{"compound": "Ga2Mo4Ti", "space_group": "P2/m, monoclinic", "method": "DFT (r2SCAN)", "magnetic moment [Bohr magnetons per atom]": 0.00}
{"compound": "Cu12GeS16V4", "space_group": "R3m, rhombohedral", "method": "DFT (r2SCAN)", "incompressibility [GPa]": 47}
{"compound": "Ga2N4SiZn", "space_group": "P3m1, trigonal", "method": "DFT (r2SCAN)", "calculated density [g/cc]": 5.43, "energy above the lowest-energy combination of other phases [meV atom⁻¹]": 237, "atomization energy per atom [eV atom⁻¹]": 4.44}
{"compound": "Cu2O4Ti", "space_group": "P21/c, monoclinic", "method": "DFT (r2SCAN)", "calculated smallest direct gap [eV]": 1.09}
{"compound": "Ti3CrC", "space_group": "C2/m", "method": "DFT (r2SCAN)", "calculated density [g/cc]": 4.75, "energy above the lowest-energy combination of other phases [meV atom⁻¹]": 130, "atomization energy per atom [eV atom⁻¹]": 5.35, "density of states at the Fermi energy [per eV per atom]": 0.68}
{"compound": "ordered CrAs0.5P0.5", "space_group": "Pmmn, orthorhombic", "method": "DFT (r2SCAN)", "E_form [eV atom⁻¹]": -0.50}
{"compound": "NaO3Ru", "space_group": "R-3, rhombohedral", "method": "DFT (r2SCAN)", "V/N [A^3/atom]": 12.3}
{"compound": "LaNNi2O5", "space_group": "P-1, triclinic", "method": "r²SCAN+U", "V/N [A^3/atom]": 12.5}
{"compound": "Au2Bi2CaCeEuO12Y", "space_group": "P1, triclinic", "method": "DFT (r2SCAN)", "E_form [eV atom⁻¹]": -2.14}
{"compound": "CrN5P2", "space_group": "Pbam, orthorhombic", "method": "r²SCAN+rVV10", "calculated E_gap [eV]": 0.00}
{"compound": "Li4MgMnN4", "space_group": "I-42m, tetragonal", "method": "r²SCANh", "V/N [A^3/atom]": 9.6}
{"compound": "N3Sc2Y", "space_group": "P-3m1, trigonal", "method": "hybrid DFT (HSE06)", "E_form [eV atom⁻¹]": -1.93}
{"compound": "CoFeMn", "space_group": "Cmcm, orthorhombic", "method": "DFT (r2SCAN)", "magnetic moment [Bohr magnetons per atom]": 2.66}
{"compound": "Mn2NTi", "space_group": "I4/mmm, tetragonal", "system": "double counting: fixed, bands: r2scan, kelvin: 600", "method": "r²SCAN+DMFT at 600 K with a fixed double counting, paramagnetic", "charge gap of the paramagnetic DMFT solution [eV]": 0.0, "maximum persistent local magnetic moment along one axis in the paramagnetic state (DMFT) [Bohr magnetons]": 3.44, "maximum instantaneous local moment along a single axis (DMFT) [Bohr magnetons]": 3.64}
{"compound": "AsNiO4", "space_group": "P21/c, monoclinic", "method": "r²SCAN+U", "incompressibility [GPa]": 189}
{"compound": "Mo2O3", "space_group": "P6322, hexagonal", "system": "double counting: following, kelvin: 600", "method": "r²SCAN+DMFT at 600 K", "percentage of magnetic-ion-derived states at the poorer edge of the DMFT gap E_g, reported as 0 if E_g is zero or set by a wide band [%]": 0.00}
{"compound": "Be8C5Si", "space_group": "I-4m2, tetragonal", "method": "DFT (r2SCAN)", "calculated density [g/cc]": 2.63, "energy above the lowest-energy combination of other phases [meV atom⁻¹]": 78, "atomization energy per atom [eV atom⁻¹]": 5.44}
{"compound": "ordered Sr0.4Ca0.6O", "space_group": "R-3m, rhombohedral", "method": "DFT (r2SCAN)", "E_form [eV atom⁻¹]": -3.07}
{"compound": "CsRb5Te3", "space_group": "Pnma, orthorhombic", "method": "HSEsol", "V/N [A^3/atom]": 48.5}
{"compound": "Co3RhSi2", "space_group": "P4/nmm", "method": "DFT (r2SCAN)", "E_form [eV atom⁻¹]": -0.36}
{"compound": "AlTiN", "space_group": "P3m1", "method": "DFT (r2SCAN)", "E_form [eV atom⁻¹]": -1.30}
{"compound": "F3InTa", "space_group": "P-3, trigonal", "method": "DFT (r2SCAN)", "calculated E_gap [eV]": 0.00}
{"compound": "As4HfNi4", "space_group": "P21/m, monoclinic", "method": "r²SCAN+rVV10", "E_form [eV atom⁻¹]": -0.37}
{"compound": "Mn2Mo2Ru4SbTiZn2", "space_group": "I4/mmm, tetragonal", "system": "(001) surface", "method": "DFT (r2SCAN)", "vacuum work function [eV]": 4.07}
{"compound": "BeF2", "space_group": "I-42d", "method": "hybrid DFT (HSE06)", "calculated E_gap [eV]": 10.72}
{"compound": "spinel MgSc2Se4", "space_group": "Fd-3m", "method": "hybrid DFT (HSE06)", "calculated smallest direct gap [eV]": 2.03, "measured": "band gap = 2.3 eV (powder, optical absorption)"}
{"compound": "GaMoO5Zn2", "space_group": "P3m1, trigonal", "method": "r²SCAN+U", "V/N [A^3/atom]": 11.5}
{"compound": "NiPdF4", "space_group": "P21/c", "method": "r²SCAN+U", "E_form [eV atom⁻¹]": -1.85}
{"compound": "AuCr2SbO4", "space_group": "P3", "method": "r²SCAN+U+rVV10", "E_form [eV atom⁻¹]": -1.77}
{"compound": "S5Sb2Zn2", "space_group": "P63/mmc, hexagonal", "method": "r²SCAN+rVV10", "E_form [eV atom⁻¹]": -0.47}
{"compound": "Co2Pd3Zn4", "space_group": "I4/mmm", "method": "DFT (r2SCAN)", "calculated E_gap [eV]": 0.00}
{"compound": "CoAlO3", "space_group": "R3c", "method": "DFT (r2SCAN)", "calculated density [g/cc]": 5.24, "energy above the lowest-energy combination of other phases [meV atom⁻¹]": 12, "atomization energy per atom [eV atom⁻¹]": 5.67}